DFT results

Formula & Space group & Case & Functional & Remark & Result & experiment \\
\hline
ordered Sc$_{0.5}$Al$_{0.5}$N & P3m1 & using the ScGaN$_{2}$ cell parameters & PBE & - & calculated electronic band gap 3.14 eV & - \\
tungsten manganese cobalt phosphide (WMn$_{3}$Co$_{4}$P$_{4}$) & Pm & ε$_{biax}$ = +0.75% in the (100) plane & SevenNet-0 (machine-learned potential) & - & strain energy E$_{s}$ 0.755 meV per atom; half-trace of the in-plane stress tensor (compression negative) 1.396 GPa & - \\
AlN (aluminum nitride) & P$\bar{6}$m2 & - & HSE06@PBE & - & calculated direct band gap 2.823 eV & AlN (F-43m): smallest direct gap = 5.93 eV (film, spectroscopic ellipsometry) \\
WTeMo$_{2}$O$_{12}$ & P4 & - & GLLB-SC & - & calculated electronic band gap 2.15 eV & - \\
ordered Hf$_{0.5}$Zr$_{0.5}$Si$_{0.75}$Ge$_{0.25}$ & Pm & ε$_{biax}$ = -2.4% in the (001) plane & PET-MAD-S 1.6 (machine-learned potential) & - & V/N 17.1 Å3/atom & - \\
NaH$_{2}$P$_{3}$O$_{9}$ & P$\bar{1}$ & - & SevenNet-l3i5 (machine-learned potential) & without LO-TO splitting & ω$_{max}$(Γ) 3345 1/cm & - \\
Y (yttrium) & P6$_{3}$/mmc & at 6 GPa & SCAN & - & density of states within about 0.2 eV of the Fermi energy 1.762 states/eV per atom & - \\
Ga$_{7}$BP$_{8}$ & Pm & using the Ga$_{7}$BAs$_{8}$ cell parameters & r²SCAN & - & min. optical phonon freq. at Γ (imag. as negative) 91.38 1/cm & - \\